{"formula": "zirconium titanium niobium nitride (ZrTi2NbN4)", "sg": "R3m, #160", "case": "(11-20) slab, 6.1-Å-thick slab", "xc": "GGA-PBEsol", "mean distance to the closest neighbouring atom [angstrom]": 2.028, "film thickness measured between the outermost atomic centers [angstrom]": 4.710, "shortest interatomic distance [angstrom]": 1.917}
{"formula": "Ge4 S1 Se1 Te2", "sg": "Pm, #6", "case": "neutral tellurium-on-selenium antisite defect (TeSe), (010) biaxial strain ε = -1.5% (indexed on the ordered crystal's axes), 32 atoms per cell", "xc": "GGA-PBEsol", "average outward displacement of the defect's nearest neighbors [angstrom]": 0.077, "largest displacement of a host atom [angstrom]": 0.147}
{"formula": "lutetium scandium tantalum oxide (LuScTa2O8)", "sg": "Cm, #8", "xc": "GGA-PBE", "formation energy [eV per atom]": -3.2}
{"formula": "magnesium cadmium telluride (MgCdTe2)", "sg": "R3m, #160", "xc": "HSE06 hybrid DFT", "computed band gap [eV]": 2.2}
{"formula": "Hf1 O3 Se5 Ta3", "sg": "Pmm2, #25", "xc": "MACE-MPA-0 (machine-learned potential)", "formation energy [eV per atom]": -1.5}
{"formula": "titanium molybdenum telluride (TiMoTe4)", "sg": "Pmn21, #31", "xc": "PET-MAD-S 1.6 (machine-learned potential)", "remark": "doubtful: it includes the strain energy of another functional's geometry", "formation energy [eV per atom]": -0.4}
{"formula": "Al1 As1 Ga1 Sb1 (11-20) surface", "sg": "P3m1, #156", "case": "6.3-Å-thick slab", "xc": "HSE06 hybrid DFT", "valence band maximum below the vacuum level [eV]": 5.4}
{"formula": "lanthanum cobalt germanide (LaCo2Ge)", "sg": "R-3m, #166", "case": "(11-20) slab, 8.1-Å-thick slab", "xc": "vdW-DF", "remark": "doubtful: it includes the strain energy of another functional's geometry", "surface energy γ [J/m²]": 1.3}
{"formula": "lutecium (11-20) surface", "sg": "P63/mmc, #194", "case": "7.0-Å-thick slab", "xc": "GGA-PBE", "mean density of states in a window of roughly ±0.2 eV centred on EF [states/eV per atom]": 1.801}
{"formula": "GaPO4", "sg": "I-4", "case": "As substituting for P, 1 in 5", "xc": "GGA-PBE", "remark": "doubtful", "energy of substitution [eV]": 3.9}
{"formula": "copper zinc lead sulfide (Cu2ZnPbS4)", "sg": "I-4, #82", "case": "(100) slab, 13.9-Å-thick slab", "xc": "r2SCAN meta-GGA", "remark": "doubtful: it includes the strain energy of another functional's geometry", "surface energy γ [J/m²]": 0.8}
{"formula": "barium tin sulfide (BaSnS2)", "sg": "P21/c, #14", "case": "(010) slab, 6.0-Å-thick slab", "xc": "r2SCAN meta-GGA", "EA [eV]": 1.6}
{"formula": "magnesium mercury zinc telluride (MgHgZn2Te4)", "sg": "P-4m2, #115", "xc": "HSEsol", "computed largest energy gap near the Fermi level [eV]": 1.387, "computed highest occupied to lowest unoccupied eigenvalue gap [eV]": 1.387}
{"formula": "alpha-argentic fluoride", "sg": "Pbca, #61", "case": "two-dimensional (2D) nanosheet, thickness 1 layer", "xc": "PBE+D3(BJ)", "mean density of states in a window of roughly ±0.2 eV centred on EF [states/eV per atom]": 0.870}
{"formula": "S2 Te2 V1 W1", "sg": "P-6m2, #187", "case": "antimony dopant on a tellurium site (Sb_Te), doped with 25% antimony", "xc": "PBE+D3(BJ)", "unit cell dimension a [angstrom]": 3.233, "unit-cell edge length c [angstrom]": 13.24, "average nearest-neighbor distance at the 3-coordinate dopant site [angstrom]": 2.825, "ΔV_atom/V_atom [%]": -0.821}
{"formula": "nickelous oxide", "sg": "R-3m, #166", "xc": "GGA-PBE", "remark": "doubtful", "computed largest energy gap near the Fermi level [eV]": 0.783, "computed highest occupied to lowest unoccupied eigenvalue gap [eV]": 0.783, "experiment": "band gap = 4.0 eV (powder, O K-edge x-ray emission and absorption)"}
{"formula": "titanium chromium carbide (TiCrC2)", "sg": "R-3m, #166", "case": "(11-20) slab, 4.4-Å-thick slab", "xc": "GGA-PBE", "remark": "doubtful: it includes the strain energy of another functional's geometry", "surface energy γ [J/m²]": 3.0}
{"formula": "InGa5As6", "sg": "P1", "xc": "GGA-PBE", "computed highest occupied to lowest unoccupied eigenvalue gap [eV]": 0.000}
{"formula": "magnesium zinc oxide (Mg3ZnO4)", "sg": "P4/mmm, #123", "xc": "DFT-LDA", "computed band gap [eV]": 2.6}
{"formula": "intermetallic Sc2ZnAl", "sg": "Fm-3m, #225", "xc": "GGA-PBE", "mean density of states in a window of roughly ±0.4 eV centred on EF [states/eV per atom]": 0.625}
{"formula": "strontium copper antimonide (SrCu2Sb2)", "sg": "P4/nmm, #129", "xc": "GGA-PBE", "mean density of states in a window of roughly ±0.4 eV centred on EF [states/eV per atom]": 0.263}
{"formula": "As1 Ga2 In1 Sb2", "sg": "P3m1, #156", "case": "lead dopant on a gallium site (PbGa) (next to 3 As and 1 Sb), 1 of 8 replaced", "xc": "DFT-LDA", "remark": "doubtful: it includes the strain energy of another functional's geometry", "energy of substitution [eV]": 0.8}
{"formula": "MoReSe4", "sg": "Cm", "case": "sheet, 2 layers", "xc": "rev-vdW-DF2", "mean distance to the closest neighbouring atom [angstrom]": 2.522, "thickness d from the bottommost to the topmost atom [angstrom]": 10.15, "average interlayer spacing [angstrom]": 6.567}
{"formula": "tungsten molybdenum selenide (WMoSe4)", "sg": "P-6m2, #187", "case": "neutral selenium-on-molybdenum antisite defect (SeMo), 24-atom host supercell, chemical potentials taken from the elemental phases", "xc": "vdW-DF-cx", "remark": "doubtful: it includes the strain energy of another functional's geometry", "formation energy E_f [eV]": 5.2}
{"formula": "chalcopyrite copper indium selenide (110) surface", "case": "8.3-Å-thick slab", "xc": "DFT-LDA", "EA [eV]": 4.5, "experiment": "CuInSe2 (chalcopyrite, I-42d): electron affinity = 4.6 eV (300 K)"}
{"formula": "O7 Sb2 Si1", "sg": "P63/m, #176", "xc": "GGA-PBE", "formation energy [eV per atom]": -1.5}
{"formula": "Bi1 Sb3 Se2 Te4", "sg": "Cm, #8", "case": "two-dimensional (2D) nanosheet, thickness 1 layer", "xc": "PBE+D3(BJ)", "valence band maximum below the vacuum level [eV]": 5.0}
{"formula": "aluminum indium gallium arsenide (Al3In5Ga2As10)", "sg": "Pm, #6", "xc": "HSE06 hybrid DFT", "computed band gap [eV]": 1.0}
{"formula": "pyrite-type copper diselenide (001) surface", "case": "12.1-Å-thick slab", "xc": "r2SCAN meta-GGA", "vacuum work function [eV]": 5.1}
{"formula": "intermetallic AuCuSnBi (11-20) surface", "sg": "P3m1, #156", "case": "4.4-Å-thick slab", "xc": "GGA-PBE", "remark": "doubtful", "mean density of states in a window of roughly ±0.2 eV centred on EF [states/eV per atom]": 0.463}
{"formula": "platinum cobalt silicide (PtCo2Si6)", "sg": "Immm, #71", "case": "(001) slab, 11.4-Å-thick slab", "xc": "GGA-PBEsol", "surface energy γ [J/m²]": 2.0}
{"formula": "defect chalcopyrite cadmium indium selenide", "sg": "I-4, #82", "xc": "GGA-PBE", "remark": "doubtful", "mean clamped-ion dielectric constant": 7.519, "long-wavelength index of refraction (isotropic average)": 2.742}